AlCrB (Cmcm) | r2SCAN | net magnetization: 0.00 μ_B/atom
Cu2RbS3 (C2/m) | r2SCANh | net magnetization: 0.00 μ_B/atom
Cd4ZnS5 (I-4) | r2SCAN+rVV10 | net magnetization: 0.00 μ_B/atom
Ni5Co (P4/mmm) | r2SCAN | net magnetization: 0.91 μ_B/atom
NbLuO4 (P4/mmm) | r2SCAN | net magnetization: 0.00 μ_B/atom
Cu2ZnSiS4 (Pc) | HSE06 | net magnetization: 0.00 μ_B/atom
TiCuF6 (P-1) | r2SCAN+U+rVV10 | net magnetization: 0.00 μ_B/atom
MnTi3 (Immm) | r2SCAN | net magnetization: 0.00 μ_B/atom
Rh2NiSr2 (Cmce) | r2SCAN (remark: the magnetic order is undecided) | net magnetization: 0.00 μ_B/atom
Zn4Se3S (R3m) | r2SCAN | net magnetization: 0.00 μ_B/atom
Mo2AlNaO8 (C2/c) | r2SCAN | net magnetization: 0.00 μ_B/atom
SnTl4 (R-3m) | r2SCAN+rVV10 | net magnetization: 0.00 μ_B/atom
Zn5TeS4 (I-4m2) | r2SCAN | net magnetization: 0.00 μ_B/atom
Mo2Gd2O7 (I41/a) | r2SCAN+U | net magnetization: 1.64 μ_B/atom [measured: Mo2Gd2O7 (cubic pyrochlore, Fd-3m): saturation moment per atom 1.436 μB (powder, 2.5 K, magnetisation)]
Tl3FeO6 (R-3) | HSE06 | net magnetization: 0.00 μ_B/atom
orthorhombic antiperovskite Sr3SiO | r2SCAN+rVV10 | net magnetization: 0.00 μ_B/atom
Ti6Ge5 (Ibam) | r2SCAN | net magnetization: 0.00 μ_B/atom
ordered Sr1.25Ca0.75Si (Pm) | r2SCAN+rVV10 | net magnetization: 0.00 μ_B/atom
SnPd3Mn2 (C2/m) | r2SCAN (remark: the magnetic order is undecided) | net magnetization: 0.00 μ_B/atom
Cd2OTe (I-42d) | r2SCAN+rVV10 | net magnetization: 0.00 μ_B/atom
YSe2S (Cmcm) | HSE06+D3 | net magnetization: 0.00 μ_B/atom
InBi3Se6 (Pm) | r2SCAN+rVV10 | net magnetization: 0.00 μ_B/atom
BiSbTe3 (R3m) | rev-vdW-DF2 | net magnetization: 0.00 μ_B/atom
Y13Co2 (P-1) | r2SCAN (remark: the magnetic order is undecided) | net magnetization: 0.00 μ_B/atom
Ni6O7 (P-1) | HSE06 | net magnetization: 0.00 μ_B/atom
GaLaSe2 (Pm) | r2SCAN+rVV10 | net magnetization: 0.00 μ_B/atom
MnSn(BO3)2 (R-3) | r2SCAN+U | net magnetization: 0.00 μ_B/atom [measured: saturation moment per atom 0.502 μB (powder, in a saturating field, 1.8 K, saturation magnetization in fields up to 14 T)]
MnTmO3 (Pnma) | r2SCAN+U (remark: 4f moments left out) | net magnetization: 0.80 μ_B/atom
ScSbTe (Pnma) | vdW-DF-cx | net magnetization: 0.00 μ_B/atom
Be2Sn2As3P (C2) | r2SCAN | net magnetization: 0.00 μ_B/atom
Cu2CdSiTe2S2 (C2) | r2SCAN+rVV10 | net magnetization: 0.00 μ_B/atom
SrAu2SnS4 (I222) | r2SCAN+rVV10 | net magnetization: 0.00 μ_B/atom